First-principles data

formula  space group  system  method  remark  calculated VBM–CBM gap [eV]  experiment
B3 aluminium antimonide  -  -  PBE0@PBE  -  2.43  band gap 1.62 eV (cubic, 298 K)
InP (indium monophosphide)  -  (110) film, approximately 8 Å thick, with As on the outermost P sites  DFT-PBE  -  1.17  -
zinc-blende cadmium(II) telluride(110) slab  -  slab thickness = 4.7 Å  HSE06@PBE  -  2.63  bulk CdTe (F-43m): band gap 1.44 eV
Cd2Al4Se3S5  Cm  -  DFT (LDA)  -  1.73  -
ZrSSe  P3m1  sheet, 1L nanosheet  HSE06@PBE  -  1.51  ZrSSe (P-3m1): band gap 1.46 eV (single crystal, n-type, approximate)
B6N3AsP2  P31m  -  HSE06@PBE  doubtful: the step to a band edge, which was taken from another method's bands, may not hold here  0.44  -
VGeSi(110) slab  F222  slab thickness = 6.1 Å  DFT (r2SCAN)  -  0.00  -
ordered Mg0.5Zn0.5O(110) slab  P4/mmm  slab thickness = 8.6 Å  PBEsol+U  -  1.89  Mg0.5Zn0.5O (alloy, P63mc): band gap 4.5 eV (film)